Q: What does revPBE+D3(BJ) give for the CrB-type CaSi (001) surface (9.7 Å film) (remark: doubtful)?
A: The density of states N(E) averaged over approximately E_F ± 0.2 eV is 0.240 states/eV per atom.

Q: What does bond-order (force field) give for ordered Zn0.5Cd0.5Te in P-4m2, no. 115?
A: The V/N is 31 A^3/atom.

Task: estimate the RPBE result for a neutral antimony vacancy defect (site 3 of 3) in Al3AsSb2 in P-4m2, no. 115 (24-atom cell) (remark: doubtful).
Answer: total spin moment m_s of the cell 0.332 μ_B and largest local magnetic moment (spin contribution) 0.073 μ_B

Task: estimate the r2SCAN result for the (100) surface of Co2ZrSi2 in I4/mmm (9.3 Å film).
Answer: calculated bandgap 0.0 eV

Task: estimate the PBE result for CuIn2 in C2/m, no. 12.
Answer: separation of the closest pair of atoms 2.721 Å

Task: estimate the HSE06@PBE result for a 2D sheet of Ge2HSi2.
Answer: calculated minimum direct energy gap 1.436 eV

Q: What does PBE+D3(BJ) give for a substitutional iron impurity at the tungsten site (site 2 of 2) in MoNbSe8W2 in Pmm2, no. 25 (1 in 4) (remark: doubtful)?
A: The substitution energy E_sub is 0.6 eV.

Q: What does PBE give for the CaCo2Ge2 (101) surface in I4/mmm, no. 139 (7.4 Å film)?
A: The average nearest-neighbor distance is 2.372 Å, the vertical distance between the film's topmost and bottommost nuclei is 6.629 Å and the separation of the closest pair of atoms is 2.199 Å.

Task: estimate the r2SCAN result for CdSeSn2Te2 in P3m1, no. 156.
Answer: a-axis lattice constant 4.366 Å and unit-cell parameter c 10.64 Å

Q: What does PBE give for the (110) surface of TiMoCoAu in P4mm (9.0 Å film)?
A: The vacuum work function is 4.5 eV.

Task: estimate the LDA result for BN in P-6m2, no. 187.
Answer: V/N 9 A^3/atom
Experimentally, BN (F-43m) has a volume of 5.91 Å³/atom (diffraction).

Q: What does PBEsol give for the Pb3S2Se (001) surface in Immm, no. 71 (6.3 Å film)?
A: The vacuum work function is 4.2 eV.

Task: estimate the PBE result for the α-GaLiO2 (11-20) surface in R-3m, no. 166 (5.8 Å film).
Answer: electron affinity χ 3.3 eV

Q: What does r2SCAN give for the ordered In0.6Ga0.4As0.8Sb0.2 (100) surface in Imm2, no. 44 (8.5 Å film)?
A: The ionization potential (IP) is 4.9 eV.

Task: estimate the PBEsol result for a neutral Cu-on-S antisite in lautite (CuAsS) in Pnma (24-atom cell).
Answer: density of states N(E) averaged over approximately E_F ± 0.4 eV 0.174 states/eV per atom

Q: What does PBE+D3(BJ) give for a neutral Ga interstitial in In3GaTe2Se2 in P3m1 (32-atom cell, from the pure elements)?
A: The E_f is 1.0 eV.

Q: What does PBE give for the AlN3Sc2 (10-10) surface in P-3m1, no. 164 (10.8 Å film)?
A: The ionization potential (IP) is 3.9 eV.

Q: What does PBEsol give for the (001) surface of PdSn in Pnma (6.3 Å film)?
A: The vacuum work function is 4.3 eV.

Q: What does PBEsol give for HgIn2Te4 in C2, no. 5?
A: The V/N is 34 A^3/atom.
Experimentally, HgIn2Te4 (I-4) has a volume of 33.81 Å³/atom (diffraction).

Q: What does LDA give for SiVZr in P4/nmm, no. 129 (remark: doubtful: it includes the strain energy of another functional's geometry)?
A: The enthalpy of formation is -0.8 eV per atom.

Task: estimate the PBE result for the ordered Zr0.5Ti0.5O2 (100) surface in I-4m2, no. 119 (3.9 Å film).
Answer: ionization potential (IP) 7.2 eV

Task: estimate the PBEsol result for the Co2HfSi (110) surface in P4/mmm, no. 123 (7.9 Å film).
Answer: density of states N(E) averaged over approximately E_F ± 0.2 eV 0.646 states/eV per atom

Q: What does PBEsol give for α-Ge?
A: The density of states N(E) averaged over approximately E_F ± 0.4 eV is 0.039 states/eV per atom, the arithmetic mean of the Voigt and Reuss shear moduli is 47.08 GPa, the modulus of elasticity (Hill average) is 114.8 GPa, the second-order elastic constant C11 is 114.7 GPa, the second-order elastic constant C12 is 44.76 GPa and the second-order elastic constant C44 is 57.48 GPa.
As measured, it has a shear modulus of 54.5 GPa (isotropic aggregate from single-crystal elastic data), a Young's modulus of 132 GPa, a C11 of 128.9 GPa (single crystal, 298 K), a C12 of 47.9 GPa (single crystal, 293 K, ultrasonic) and a C44 of 67.1 GPa (at room temperature, by ultrasonic waves, on a single crystal).

Task: estimate the PBE result for O6SnSr2Zr in I4/m, no. 87.
Answer: enthalpy of formation -2.8 eV per atom

Q: What does LDA give for ZrVC2 in R-3m?
A: The density of states N(E) averaged over approximately E_F ± 0.2 eV is 0.451 states/eV per atom and the average band velocity magnitude at E_F is 3.944 10⁵ m/s.

Q: What does PBEsol give for a neutral O vacancy (site 5 of 5) in K2SbNbO6 in Pm (30-atom cell)?
A: The mean radial displacement of the defect's first coordination shell (positive outward) is 0.046 Å and the largest displacement magnitude among host-lattice atoms is 0.229 Å.

Q: What does PBEsol give for a substitutional niobium impurity at the tin site in cubic BaO3Sn (1 in 8)?
A: The a-axis lattice constant is 4.152 Å, the ⟨d⟩ from the doped site to its 6 NNs is 1.996 Å and the lattice volume change on a per-atom basis is 1.234 %.

Q: What does PBEsol give for a substitutional phosphorus impurity at the sulfur site (next to 6 Mo) in CMoSZr in P-6m2, no. 187 (12.5% P)?
A: The density of states N(E) averaged over approximately E_F ± 0.4 eV is 0.463 states/eV per atom.

Q: What does MACE-MPA-0 (machine-learned potential) give for spinel Ga2O4Zn?
A: The enthalpy of formation is -1.9 eV per atom.

Q: What does PBEsol give for a substitutional silicon impurity at the boron site (site 2 of 3) in Al2B3N5 in Cm, no. 8 (16.7% Si)?
A: The calculated largest gap near E_F is 2.314 eV and the calculated energy separation between the highest filled and lowest empty states is 0.000 eV.

Q: What does PBEsol give for a 2D sheet of ordered W0.5Mo0.5Se2?
A: The a-axis lattice constant is 3.270 Å, the lattice constant b is 5.664 Å, the average nearest-neighbor distance is 2.518 Å, the separation of the outermost nuclei along the surface normal is 3.335 Å and the Mo–neighbour distance averaged over the 6 closest atoms is 2.518 Å.

Task: estimate the LDA result for the AsGa3Sb2 (100) surface in I-4m2, no. 119 (4.2 Å film).
Answer: γ_surf 0.6 J/m^2